mBEEF run on PtNiF₂ [R3̄m] (remark: doubtful: it includes the strain energy of another functional's geometry) finished: E_form = -1.19 eV per atom
DFT-HSE06 run on NbW₂Mo [Immm] (remark: doubtful: it includes the strain energy of another functional's geometry) finished: E_form = -0.09 eV per atom
SevenNet-l3i5 (machine-learned potential) run on Rh₅Sn(010) slab [Cmmm], 11.6 Å film finished: surface formation energy = 2.19 J/m^2
DFT-HSE06 run on PdAuAgIn₂ [P3m1] finished: average volume per atom = 20.2 Å³/atom
DFT-PBEsol run on TaRh₄ [I4/mmm] finished: bulk modulus = 274 GPa
DFT-PBEsol run on Y₄IrTe₃ [Cmmm], scandium at the yttrium position (next to 2 Ir and 4 Te), 1 in 16 finished: DOS near EF (about ±0.4 eV) = 0.619 states/eV per atom
r2SCAN+D3(BJ)-ATM+SOC run on CsTiSeS₂ [P1̄] (remark: doubtful) finished: electron effective mass = 1.29 m_0
DFT-r2SCAN run on α-Ti(101̄1) slab, 15.4 Å film finished: average distance from each atom to its closest neighbor = 2.835 angstrom, slab thickness d between the centres of the outermost atoms = 13.57 angstrom, shortest nearest-neighbor distance = 2.802 angstrom
vdW-DF-cx run on La2YO3 [P-3m1], neutral Y vacancy, 24-atom cell finished: DOS near EF (about ±0.4 eV) = 0.371 states/eV per atom
DFT-HSE06 run on CsRbK₂Cl₄ [P2/m], neutral rubidium-on-cesium antisite defect, 32-atom cell finished: computed width of the largest electronic gap close to EF = 6.227 eV, computed highest occupied to lowest unoccupied eigenvalue gap = 6.227 eV
DFT (LDA) run on GaAl₇P₃As₅ [Pm], neutral aluminum vacancy (site 7 of 7), 32-atom cell, from the pure elements (remark: doubtful: it includes the strain energy of another functional's geometry) finished: defect formation enthalpy ΔHf = 4.36 eV
DFT-PBEsol run on Ta₇V₆ [R3̄m] finished: E_form = -0.04 eV per atom
r2SCAN+rVV10 run on Ge2Bi2Te5 [R3m] finished: computed width of the largest electronic gap close to EF = 0.348 eV, computed highest occupied to lowest unoccupied eigenvalue gap = 0.348 eV
DFT-HSE06 run on layered perovskite Sr₂TiO₄, selenium at the oxygen position (next to 2 Ti), 1 in 20 finished: computed width of the largest electronic gap close to EF = 2.838 eV, computed highest occupied to lowest unoccupied eigenvalue gap = 2.838 eV; vs experimental value: undoped Sr2TiO4 (I4/mmm): band gap = 3.52 eV (powder, 295 K, diffuse reflectance)
DFT-PBEsol run on TaRhNiCu [I-4m2], Ru substituting for Rh, 12.5% Ru finished: DOS near EF (about ±0.4 eV) = 0.488 states/eV per atom
vdW-DF-cx run on Pd₈AuIn₂(001) slab [C2/m], 12.1 Å film (remark: doubtful: it includes the strain energy of another functional's geometry) finished: surface formation energy = 1.80 J/m^2
DFT-r2SCAN run on Y₄Au₃Al [Pmm2], neutral gold-on-yttrium antisite defect (next to 4 Al and 3 Au), 32-atom cell, from the pure elements finished: defect formation enthalpy ΔHf = 0.67 eV
r2SCAN+SOC run on Ta₉Nb₂(001) slab [C2/m], 10.9 Å film finished: DOS near EF (about ±0.2 eV) = 1.308 states/eV per atom
DFT-HSE06 run on SrLaAuSTe₂(010) slab [Cmcm], 7.2 Å film finished: average distance from each atom to its closest neighbor = 2.718 angstrom, slab thickness d between the centres of the outermost atoms = 4.881 angstrom, shortest nearest-neighbor distance = 2.628 angstrom
DFT (LDA) run on Rh₂Pd [I4/mmm], ruthenium at the rhodium position, 1 in 18 (remark: doubtful: it includes the strain energy of another functional's geometry) finished: substitution energy = -0.01 eV
DFT-HSE06 run on Pd₅Zn [P6̄2m], neutral palladium vacancy (next to 10 Pd and 2 Zn), 36-atom cell, Pd-rich (remark: doubtful: it includes the strain energy of another functional's geometry) finished: defect formation enthalpy ΔHf = 1.33 eV
DFT-PBEsol run on CaLa₂Ru [C2/m], neutral hydrogen interstitial, 24-atom cell, from the pure elements finished: defect formation enthalpy ΔHf = -0.78 eV
HLE17 run on Cu4ZnCdGe2S2Se6 [Cm] finished: harmonic average of the effective mass of holes over crystal directions = 0.341 m_0
DFT-PBEsol run on SnSi₄C₂Ge₃ [Cm], neutral native carbon interstitial, 30-atom cell, from the pure elements finished: defect formation enthalpy ΔHf = 1.16 eV